DFT results

Task: estimate the r²SCAN result for Sn$_4$S$_2$SeTe (Pmmm, no. 47) (using the Pb$_4$S$_2$SeTe cell parameters) (remark: doubtful).
Answer: average DOS within approximately ±0.2 eV of the Fermi level 0.021 states/eV per atom

Q: What does PBEsol give for intermetallic Ti$_2$MoNi (P4/mmm, no. 123) (remark: without LO-TO splitting)?
A: The highest Γ-point phonon frequency is 309 1/cm.

Q: What does mBJ give for tetragonal STO (I4/mcm, no. 140) (-2.4% (001) biaxial strain) (remark: doubtful)?
A: The directional harmonic mean hole mass ⟨1/m$_h$*⟩⁻¹ is 1.907 m0.

Task: estimate the GLLB-SC result for Ge$_2$SiN$_4$ (Cc, no. 9) (strained +3.38% in shear between [010] and [001]).
Answer: m$_e$* 0.30 m0

Task: estimate the Stillinger-Weber (force field) result for Cd3HgSe4 (P-43m).
Answer: mean atomic volume 27.8 Å^3/atom

Task: estimate the PBE result for palladium antimonide (Fm$\bar{3}$m, no. 225).
Answer: mean atomic volume 21.4 Å^3/atom
When PdSb (P63/mmc) is measured, the volume is 20.10 Å³/atom (diffraction).

Q: What does PET-OMAD-S (machine-learned potential) give for ZrAgTeSe (R3m, no. 160)?
A: The frequency of the lowest Γ-point optical mode (negative values denote imaginary frequencies) is 35.38 1/cm.

Q: What does PBEsol give for intermetallic AgCuIn$_2$ (Pmm2, no. 25) (under 4 GPa)?
A: The average DOS within approximately ±0.2 eV of the Fermi level is 0.273 states/eV per atom and the average Fermi velocity is 9.522 10⁵ m/s.

Task: estimate the PBE result for intermetallic Ag$_5$CuGaSn (Pmm2, no. 25) (under 5 GPa).
Answer: lattice parameter a 4.613 angstrom, b lattice parameter 5.844 angstrom, c lattice constant 4.997 angstrom, density 9.755 g/cm^3, mean nearest-neighbour (NN) spacing 2.798 angstrom and distance from silver to the closest atom in its first coordination shell 2.765 angstrom

Q: What does rigid-ion Morse (force field) give for ZrTi3O8 (P-4m2) (-0.75% uniaxial strain along [110])?
A: The mean atomic volume is 12.2 Å^3/atom.

Q: What does PBE give for Ca$_3$PCl$_3$ perovskite?
A: The orientationally averaged electronic relative permittivity ε$_r$,∞ is 4.519, the mean long-wavelength refractive index is 2.126 and the birefringence Δn (n$_e$ − n$_o$) is 0.000.

Task: estimate the PBE result for MgMn3V4O12 (Im-3).
Answer: mean atomic volume 10.1 Å^3/atom

Q: What does PBEsol give for ordered Cs$_{0.5}$K$_{0.5}$Cl (R$\bar{3}$m, no. 166) (-0.5% (0001) biaxial strain)?
A: The static k value is 5.7.

Q: What does HSE06@PBE give for MgZnSi$_2$N$_4$ (Pc, no. 7) (under 10 GPa)?
A: The calculated E$_g$ is 5.43 eV.

Task: estimate the PBEsol result for Ge5Si9 (R3m) (+1% biaxial strain in the (10-10) plane, other dimensions held) (remark: doubtful: the gap is so narrow that the bands may be inverted).
Answer: directional harmonic mean hole mass ⟨1/m$_h$*⟩⁻¹ 0.159 m0

Task: estimate the PBE result for Al$_2$SnO$_5$ (aluminum tin oxide) (Pnma, no. 62).
Answer: mean atomic volume 12.1 Å^3/atom

Task: estimate the WC result for MoSi2-type Cr$_2$Al.
Answer: calculated E$_g$ 0.00 eV

Q: What does WC give for intermetallic W$_2$Mo (P$\bar{3}$m1, no. 164) (-0.75% (0001) biaxial strain)?
A: The average DOS within approximately ±0.2 eV of the Fermi level is 0.497 states/eV per atom and the average Fermi velocity is 8.027 10⁵ m/s.

Q: What does PBE+U give for MgFeF4 (Cmmm) (-2.25% uniaxial strain along [001])?
A: The magnetic moment is 0.67 Bohr magnetons per atom.

Q: What does PBE give for MgIn$_2$HfO$_6$ (magnesium indium hafnium oxide) (P$\bar{6}$m2, no. 187)?
A: The formation enthalpy is -2.18 eV atom⁻¹.

Task: estimate the SevenNet-l3i5 (machine-learned potential) result for BaSrHf2O6 (P4/mmm) (+2% uniaxial strain along [001]).
Answer: strain energy 4.892 meV per atom and uniaxial stress (tension positive) 5.240 GPa

Q: What does PBEsol give for ordered Si$_{0.5}$Ge$_{0.125}$Sn$_{0.375}$ (Cmm2, no. 35) (+1.6% (001) biaxial strain)?
A: The mean atomic volume is 25.7 Å^3/atom.

Task: estimate the PET-OMAD-S (machine-learned potential) result for Si$_2$CGe (P$\bar{4}$m2, no. 115) (+2% (001) biaxial strain) (remark: without LO-TO splitting).
Answer: highest Γ-point phonon frequency 603 1/cm

Q: What does PBEsol give for a two-dimensional (2D) nanosheet of HfSSe (biaxial in-plane strain ε = +2.4%)?
A: The calculated lowest direct bandgap is 1.688 eV.